PBEsol run on HfSnSiO₆ (space group P2), at a pressure of 4.5 GPa finished: calculated minimum direct energy gap = 3.560 eV
PBE+U run on SrTa2V2O11 (space group R-3m) finished: formation energy from the elements = -3.01 eV atom⁻¹
LDA run on TiGeSi (space group Fdd2), at a pressure of 4.5 GPa finished: DOS near E_F (about ±0.2 eV) = 0.363 states/eV per atom
PET-MAD-S 1.6 (machine-learned potential) run on Ta5AlC6 (space group Pmmm) finished: volume per atom = 10.9 Å³/atom
r²SCAN run on Al₃Cu₄Ru₃ (space group Pm), at a pressure of 10 GPa finished: calculated band gap = 0.00 eV
GFN1-xTB (tight binding) run on ordered Ge₀.₂₅Si₀.₇₅ (space group P2/m), uniaxial strain ε = -1% along [100] (remark: without LO-TO splitting) finished: ω_max(Γ) = 445 cm⁻¹ [expt.: Ge0.25Si0.75 (diamond-type random alloy, Fd-3m): highest zone-centre phonon = 502 cm⁻¹ (film, 300 K, Raman scattering)]
RPBE run on Hf2NbO6 (space group P-3m1), -0.75% uniaxial strain along [1-100] finished: DOS near E_F (about ±0.2 eV) = 0.675 states/eV per atom
rigid-ion Morse (force field) run on Zr₂SrBaO₆ (space group P4/mmm), biaxially strained by +3.6% in the (001) plane finished: volume per atom = 15.4 Å³/atom
PBE run on cubic perovskite AlLaO₃, biaxially strained by +2% in the (001) plane finished: volumetric mass density = 6.251 g/cc, average nearest-neighbor distance = 2.070 Å, minimum first-shell distance around Al = 1.879 Å, longest Al bond length in the first coordination shell = 1.944 Å, strain component in the direction normal to (001) = -1.426 % [expt.: unstrained AlLaO3 (pseudocubic perovskite, R-3c): density = 6.51 g/cm³ (single crystal, 298 K)]
PBEsol run on VCrS₄ (space group P6̄m2) finished: DOS near E_F (about ±0.2 eV) = 0.474 states/eV per atom, spin polarization near E_F = -9.51 %, maximum spin magnetic moment on a single atom = 0.215 μ_B
LDA run on 2H-WSe2 (space group P63/mmc) finished: Voigt–Reuss–Hill shear modulus = 48.51 GPa, aggregate Young's modulus Y (VRH) = 116.1 GPa, C11 = 208.7 GPa, C12 = 40.92 GPa, C13 = 16.78 GPa [expt.: WSe2 (P63/mmc): Young's modulus = 258.6 GPa (monolayer)]
HSE06 run on Ti₂ZrPb₃O₉ (space group P4/mmm) (remark: doubtful: the k-points may have missed a band edge, or a crossing of bands) finished: calculated band gap = 2.86 eV
rSCAN run on GaAs (space group Fm3̄m), in the InAs lattice finished: DOS near E_F (about ±0.2 eV) = 0.667 states/eV per atom, mean Fermi velocity ⟨v_F⟩ = 8.354 10⁵ m/s
PBE run on Al2TaVO8 (space group Cm) finished: volume per atom = 11.6 Å³/atom
PBEsol run on AuCuAl4 (space group Cccm), +2.4% uniaxial strain along [100] finished: cell parameter a = 5.155 Å, cell length b = 8.660 Å, c-axis lattice parameter = 8.566 Å, volumetric mass density = 6.398 g/cc, average nearest-neighbor distance = 2.600 Å, minimum first-shell distance around Cu = 2.578 Å
optB88-vdW run on GaInO₃ (space group R32) finished: m_e* = 0.16 m₀